{"formula": "Mg2SnF6", "sg": "P-31m", "xc": "r²SCAN", "rigidity modulus [GPa]": 29, "Young's modulus [GPa]": 77}
{"formula": "BaCdInBi2", "sg": "R-3m", "xc": "r2SCAN+rVV10", "rigidity modulus [GPa]": 16, "Young's modulus [GPa]": 42}
{"formula": "Pd6NiSe4", "sg": "No. 18", "xc": "r²SCAN", "rigidity modulus [GPa]": 27, "Young's modulus [GPa]": 75}
{"formula": "Sc2CS", "sg": "No. 166", "xc": "r2SCAN+rVV10", "rigidity modulus [GPa]": 100, "Young's modulus [GPa]": 241}
{"formula": "V3BO", "sg": "Cmcm", "xc": "r²SCAN", "rigidity modulus [GPa]": 154, "Young's modulus [GPa]": 386}
{"formula": "BaKAs", "sg": "No. 216", "xc": "r²SCAN", "rigidity modulus [GPa]": 12, "Young's modulus [GPa]": 30}
{"formula": "Cr2ReC", "sg": "R-3m", "case": "no spin", "xc": "r²SCAN", "rigidity modulus [GPa]": 151, "Young's modulus [GPa]": 393}
{"formula": "Pt2PdFe", "sg": "No. 123", "xc": "r²SCAN", "rigidity modulus [GPa]": 84, "Young's modulus [GPa]": 225}
{"formula": "Ag3VO4 (silver orthovanadate)", "sg": "No. 18", "xc": "r²SCAN", "rigidity modulus [GPa]": 10, "Young's modulus [GPa]": 28}
{"formula": "Ni4Co3V9B18N18Cl32", "sg": "P3m1", "xc": "r2SCAN+rVV10", "rigidity modulus [GPa]": 28, "Young's modulus [GPa]": 72}
{"formula": "Rh2CuO6", "sg": "No. 58", "xc": "r2SCAN+U+rVV10", "rigidity modulus [GPa]": 90, "Young's modulus [GPa]": 233}
{"formula": "CuSbSe2", "sg": "P3m1", "experiment": "CuSbSe2 (Pnma): Young's modulus = 53 GPa", "xc": "r2SCAN+rVV10", "rigidity modulus [GPa]": 25, "Young's modulus [GPa]": 67}
{"formula": "MnSrF6", "sg": "No. 148", "xc": "r2SCAN+U", "rigidity modulus [GPa]": 10, "Young's modulus [GPa]": 25}
{"formula": "SnCo5Mn2", "sg": "No. 65", "xc": "r²SCAN", "rigidity modulus [GPa]": 97, "Young's modulus [GPa]": 246}
{"formula": "FeTi20Hf6C27", "sg": "No. 225", "xc": "r²SCAN", "rigidity modulus [GPa]": 191, "Young's modulus [GPa]": 459}
{"formula": "PbSnS3", "sg": "Pnma", "xc": "r2SCAN+rVV10", "rigidity modulus [GPa]": 23, "Young's modulus [GPa]": 57}